{"formula": "Lu2Ge2O5", "sg": "P-3m1", "case": "at a pressure of 4 GPa", "xc": "PBEsol", "hole mass (harmonic mean over directions) [m_e]": 1.438}
{"formula": "ordered Cd0.8Hg0.2Se", "sg": "P3m1", "case": "P3m1 atomic arrangement with 10% mixed pairs", "xc": "r2SCAN", "volume [Å³ per atom]": 29}
{"formula": "ordered Ga0.5Al0.5P0.5Sb0.5", "sg": "Pmm2", "xc": "LDA", "bulk modulus [GPa]": 70}
{"formula": "ordered Zr0.75Hf0.25O2", "sg": "P-4m2", "case": "+2% (001) biaxial strain", "xc": "mBJ", "calculated smallest direct gap [eV]": 4.884}
{"formula": "ordered AlP0.75As0.25", "sg": "Amm2", "case": "+1% (001) biaxial strain", "xc": "HSE06@PBE", "remark": "doubtful: the step to a band edge, which was taken from another method's bands, may not hold here", "calculated band gap [eV]": 2.1}
{"formula": "α-quartz germanium(IV) oxide", "sg": "P3_221", "case": "uniaxial ε_[1-100] = +1.5%, ε⊥ = 0", "xc": "PBEsol", "static dielectric constant": 6, "experiment": "unstrained GeO2 (P42/mnm): static permittivity 14.5 (single crystal, in the basal plane, infrared reflectance)"}
{"formula": "zirconium disulphide (ZrS2)", "case": "two-dimensional (2D) nanosheet, biaxial strain ε∥ = -2%", "xc": "SevenNet-0+D3(BJ) (machine-learned potential)", "remark": "without LO-TO splitting", "highest zone-center phonon [cm⁻¹]": 324}
{"formula": "Y2CrMnO6", "sg": "P21/c", "xc": "PBE+U", "formation energy [eV per atom]": -3.1}